Calculated properties

Formula	Symmetry	Case	Method	Remark	Result	experiment
Cr4S3Se3	R3	neutral vacancy on the Cr sublattice (VCr) (site 3 of 4), pure-element reservoirs, 30-atom supercell	PBEsol	doubtful	formation enthalpy 2.3 eV	-
Fe3CoNi4B4	Amm2	-	PBEsol	-	net spin moment 0.5 μB/atom	-
Zn4SSe3	R3m	(11-20) surface, 3.9 Å film	r2SCAN	doubtful: it includes the strain energy of another functional's geometry	surface formation energy 0.4 J/m^2	-
AuScGe	P63mc	In incorporated on the Au sublattice (InAu), on 1 of 12 sublattice sites	MACE-MPA-0 (machine-learned potential)	-	ΔE_sub 1.6 eV	-
WCr3O8	Cmmm	neutral Cr vacancy (site 1 of 2), 24-atom cell	PBE	doubtful: the average over energy may be far from the value at the Fermi level itself, and can even change the other way	spin polarization ratio near the Fermi energy 90.65 %	-
Ta5ZrC6	C2/m	-	PET-MAD-S 1.6 (machine-learned potential)	-	lowest Γ-point phonon frequency excluding acoustic modes (imaginary reported as negative) 80.76 cm-1	-
TaScO4	I41md	neutral Ta on the Sc site (TaSc), pure-element reservoirs, 36-atom supercell	MACE-MPA-0 (machine-learned potential)	-	formation enthalpy 2.4 eV	-
Hf2S2SeTe	P3m1	Sc incorporated on the Hf sublattice (ScHf) (3-fold site), x_Sc = 25%	LDA	doubtful: the average over energy may be far from the value at the Fermi level itself, and can even change the other way	density of states N(E) averaged over approximately EF ± 0.4 eV 0.173 states/eV per atom	-
ZrNbZn2	Amm2	(010) surface, 4.7 Å film	PBE	-	density of states N(E) averaged over approximately EF ± 0.2 eV 0.809 states/eV per atom	-
LaSb2	Cmce	(110) surface, 4.5 Å film	PBEsol	-	workfunction 4.3 eV	-
(11-20) Al3ZnC3 surface	R3m	slab thickness = 8.4 Å	PBEsol	-	mean distance to the closest neighbouring atom 1.958 Å; distance between the top and bottom atomic planes of the slab 6.871 Å; shortest interatomic distance d_min 1.920 Å	-
monoclinic CrCl3	-	2D form, layer count 1	rev-vdW-DF2	-	conduction band minimum below the vacuum level 5.0 eV	-
In3GaTe2Se2	P3m1	neutral In-on-Te antisite (next to 3 Ga), 32-atom cell	PBE+D3(BJ)	-	average outward breathing displacement of the defect's nearest neighbours -0.110 Å; largest displacement of a host atom 0.189 Å	-
FeCoNi	I4mm	(100) surface, 3.7 Å film	PBEsol	-	surface formation energy 2.7 J/m^2	-
Ga5NP3As	Imm2	(100) surface, 5.6 Å film	r2SCAN	-	mean distance to the closest neighbouring atom 2.228 Å; distance between the top and bottom atomic planes of the slab 4.488 Å; shortest interatomic distance d_min 1.945 Å	-
wurtzite ZnS	-	-	PET-MAD-S 1.6 (machine-learned potential)	-	formation energy from the elements -1.0 eV/atom	ZnS (F-43m): formation enthalpy = -206 kJ/mol (298 K, thermochemical tables)
KS	P-62m	Br incorporated on the S sublattice (BrS) (site 2 of 2), x_Br = 16.7%	PBE	doubtful	total spin magnetic moment of the cell 0.500 μB; highest spin magnetic moment among all atomic sites 0.205 μB	-
(001) LaB12 surface	Fm-3m	slab thickness = 3.8 Å	PBE	-	workfunction 4.9 eV	-
rock-salt KI	-	Ag incorporated on the K sublattice (AgK), on 1 of 16 sublattice sites	r2SCAN	-	computed widest band gap in the vicinity of the Fermi level 3.707 eV; computed highest occupied to lowest unoccupied eigenvalue gap 3.707 eV	undoped KI (rocksalt, Fm-3m): band gap = 6.0 eV
Be2SiGeAs4	I-4	-	PET-OMat-S (machine-learned potential)	-	compression modulus 72 GPa	-
GaMgN	P4/nmm	-	PBEsol	without LO-TO splitting	top zone-centre optical mode 753 cm-1	-
YLaCl6	P-6	-	vdW-DF-cx	-	Debye temperature ΘD from the average sound velocity 271.1 K	-
Ti2La2O7	Cmc21	-	PBE	-	cell length a 3.896 Å; lattice parameter b 25.84 Å; c-axis lattice parameter 5.686 Å	-
(100) TaTe4 surface	P4/mcc	slab thickness = 13.0 Å	optB88-vdW	-	workfunction 4.9 eV	-